DFT-r2SCAN gives hexagonal TaInS2 (No. 194) a formation enthalpy of -1.0 eV/atom.
DFT-PBE gives cubic Zr4Co7Ge6 (No. 229) (-0.5% uniaxial strain along [110]) a crystallographic density Dx of 8.250 g/cm^3, an average distance from each atom to its closest neighbor of 2.514 angstrom, a min. Co–1NN distance of 2.423 angstrom, a distance from Co to its farthest first-shell neighbor of 2.518 angstrom and an average Poisson strain of 0.120 %.
DFT-r2SCAN predicts that Zn2HfSnO6 (R3) (-0.8% biaxial strain in the (10-10) plane) has a computed lowest direct bandgap of 3.162 eV.
GFN1-xTB (tight binding) gives Ge7Sn (Pmn21) a cell volume per atom of 25 A^3/atom.
PET-OMat-S (machine-learned potential) predicts that Pd2Co3Si10 (R-3m) (remark: without LO-TO splitting) has an ω_max(Γ) of 376 cm^-1.
DFT-PBE predicts that spinel CdAl2S4 (Fd-3m) (remark: without LO-TO splitting) has an ω_max(Γ) of 414 cm^-1. Measurements on CdAl2S4 (I-4) find a highest zone-centre phonon of 449 cm⁻¹ (single crystal, Raman scattering).
DFT-PBE gives La2LuAl3O9 (Cmmm) (at 1.5 GPa) a conduction-band effective mass of 0.54 m_e.
PBE+SOC gives an ultrathin sheet of TaMoSe4 a vacuum work function of 5.4 eV.
DFT-PBEsol predicts that orthorhombic ordered Ge0.125Si0.875 (No. 25) (at 2 GPa) has a lowest q = 0 optical phonon frequency ν_opt (minus sign if imaginary) of 100.7 cm^-1.
HSE06@PBE gives trigonal Pd3P2S8 (No. 164) a computed E_gap of 2.5 eV. In the lab, it shows an optical gap of 2.0 eV (roughly, at 300 K, from a Tauc plot of transmittance, on an exfoliated single crystal).
LAK gives PbSn4Se5 (I4/mmm) (-1.6% biaxial strain in the (001) plane) a cell volume per atom of 30 A^3/atom.
revTPSS gives tetragonal Ni2NF (No. 115) an avg. Fermi velocity vF of 1.759 10⁵ m/s.
DFT (LDA) gives rocksalt YSe (No. 225) (+1.2% biaxial strain in the (001) plane) a lowest q = 0 optical phonon frequency ν_opt (minus sign if imaginary) of 206.3 cm^-1.
DFT-r2SCAN gives orthorhombic ordered Ga0.5Al0.5As (No. 26) a crystallographic density Dx of 4.485 g/cm^3, an average distance from each atom to its closest neighbor of 2.452 angstrom, an a-axis length of 4.001 angstrom, a lattice constant b of 6.924 angstrom, a cell parameter along the c axis of 6.591 angstrom and an avg. NN distance at the As site (4 neighbors) of 2.457 angstrom.
DFT-PBEsol gives orthorhombic CaZrMn2Co2 (No. 44) (-1% biaxial strain in the (001) plane) a distance from Zr to its farthest first-shell neighbor of 3.059 angstrom and a lattice strain Δd/d0 of the (001) planes of 1.155 %.
r²SCAN+rVV10 predicts that trigonal W2SSe2Te (No. 156) (P3m1 order with 9% unlike pairs) (remark: doubtful: it includes the strain energy of another functional's geometry) has a relative energy vs. the P3m1 ordering with 22% heteroatomic pairs of -4.258 meV atom⁻¹.
DFT (LDA) predicts that orthorhombic GeSi3C3Sn (No. 25) has an electronic density of states near the Fermi level (within about 0.2 eV) of 0.160 states/eV per atom.
DFT-PBEsol gives alpha-Ge3N4 (+2% biaxial strain in the (0001) plane, other dimensions held) a conduction-band effective mass of 0.23 m_e.
PBE+D3(BJ) predicts that hexagonal NaI (No. 194) has a formation enthalpy of -1.5 eV/atom. In experiments on NaI (Fm-3m), the formation enthalpy is -288 kJ/mol, or -1.49 eV/atom (298 K).
DFT-r2SCAN predicts that tetragonal KNaSe (No. 129) has a VRH shear modulus G of 11.10 GPa, a modulus of elasticity (Hill average) of 28.35 GPa, an elastic constant C11 of 35.69 GPa, an elastic constant C12 of 14.53 GPa and an elastic constant C13 of 12.98 GPa.
TASK predicts that tetragonal NaGaTe2 (No. 140) (at 1 GPa) has a hole effective mass (harmonic mean over directions) of 0.504 m_e.
DFT-PBE gives an ultrathin sheet of MoReS4 (+3% biaxial strain in its plane) a vacuum work function of 4.4 eV.
DFT-PBE predicts that PtNiSi2 (Pmn21) (+1.6% biaxial strain in the (100) plane, other dimensions held) has an average distance from each atom to its closest neighbor of 2.386 angstrom, a min. Ni–1NN distance of 2.391 angstrom and a distance from Ni to its farthest first-shell neighbor of 2.879 angstrom.
DFT-r2SCAN gives rhombohedral Al2RuFeO6 (No. 146) (remark: doubtful: it includes the strain energy of another functional's geometry) a formation enthalpy of -2.2 eV/atom.
r²SCAN+D3(BJ) predicts that monoclinic Sn5MgO6 (No. 6) has a cell volume per atom of 17 A^3/atom.
LAK gives orthorhombic FePtPdNi (No. 47) (+0.75% biaxial strain in the (010) plane) an electronic density of states near the Fermi level (within about 0.2 eV) of 0.530 states/eV per atom, an avg. Fermi velocity vF of 4.322 10⁵ m/s, a spin polarisation in the vicinity of the Fermi level of -61.09 % and a largest atomic spin magnetic moment of 3.480 μB.
DFT-PBE predicts that tetragonal BaCaTi2O6 (No. 99) (-1% uniaxial strain along [110]) has an a-axis length of 3.876 angstrom, a cell parameter along the c axis of 8.750 angstrom, a crystallographic density Dx of 4.664 g/cm^3, an average distance from each atom to its closest neighbor of 2.024 angstrom, a min. Ca–1NN distance of 2.448 angstrom and a distance from Ca to its farthest first-shell neighbor of 2.789 angstrom.
GFN1-xTB (tight binding) gives 2H-WS2 (remark: doubtful: it relaxed to a cell whose proportions differ from the given one's by over 8%) an elastic constant C33 of 81.97 GPa, an elastic constant C44 of 12.43 GPa and a ν_VRH of 0.256.
DFT-PBE predicts that tetragonal Li6CdO4 (No. 137) (remark: without LO-TO splitting) has an ω_max(Γ) of 640 cm^-1.
DFT-PBE predicts that tetragonal Cu2InGaSe4 (No. 82) (+3% biaxial strain in the (001) plane) has a lattice strain Δd/d0 of the (001) planes of -3.687 %.
DFT-PBEsol predicts that trigonal Al2InGa3As6 (No. 157) (+1.6% biaxial strain in the (0001) plane) has a ΔE vs. the undeformed cell of 5.564 meV atom⁻¹ and a ⟨σ∥⟩ (tension positive) of 2.304 GPa.
r²SCAN+D4 predicts that trigonal InGaSSe (No. 156) (+3.6% biaxial strain in the (0001) plane) has a ΔE vs. the undeformed cell of 20.64 meV atom⁻¹ and a ⟨σ∥⟩ (tension positive) of 3.390 GPa.